CrAlF6 (#225) was studied in DFT-r2SCAN, where its net spin moment equals 0.4 μB/atom.

Within DFT-PBEsol, YCrPt6 (#123) is found to have a net spin moment of 0.3 μB/atom.

FeNi3S4 (#215) was studied in TASK (remark: doubtful), where its DOS within ~0.2 eV of E_F equals 0.494 states/eV per atom, its DOS spin polarization near E_F equals 54.19 % and its largest atomic spin magnetic moment equals 2.444 μB.

InN (indium nitride) (#136) (-1.5% isotropic strain within the (001) plane) was studied in GFN1-xTB (tight binding), where its strain energy equals 2.504 meV/atom and its mean biaxial stress (tension positive) equals -1.496 GPa.

PdPtNi6 (P-6m2) (no spin) was studied in BLYP, where its calculated E_g equals 0.0 eV.

MnPd8 (#139) (ferromagnetic configuration) was studied in DFT-HSE06 (remark: doubtful), where its average volume per atom equals 15 Å³/atom.

Sn4GeTe5 (#139) (+1.5% uniaxial strain parallel to [001]) was studied in DFT-r2SCAN, where its a-axis length equals 4.457 Å, its lattice constant c equals 31.95 Å, its ρ_calc equals 6.204 g cm⁻³, its average nearest-neighbor distance equals 3.115 Å, its shortest Te–neighbor distance in the first coordination shell equals 3.059 Å and its distance from Te to its farthest first-shell neighbor equals 3.332 Å.

As measured, Lu2BiO2 (I4/mmm) has a = 3.808, c = 13.059 Å (ThCr2Si2 type, polycrystal, near-ideal composition, nominal Lu2O1.6Bi1.4, powder XRD Rietveld). Within DFT-r2SCAN, Lu2BiO2 (#139) is found to have an a-axis length of 3.791 Å, a lattice constant c of 13.22 Å, a ρ_calc of 10.33 g cm⁻³ and an average nearest-neighbor distance of 2.441 Å.

Within LAK, AuC2N3 (#63) is found to have an average electron effective mass of 0.30 m_0.

PdSn6 (#123) was studied in HSE12s+SOC (remark: doubtful), where its DOS within ~0.2 eV of E_F equals 0.436 states/eV per atom.

AlBN2 (#115) was studied in DFT (LDA), where its average electron effective mass equals 0.42 m_0.

In experiments on unstrained CeCo3B2 (P6/mmm), the volume is 11.23 Å³/atom (diffraction). CeCo3B2 (#191) (+3% isotropic strain within the (0001) plane) was studied in DFT-PBEsol, where its average volume per atom equals 11 Å³/atom.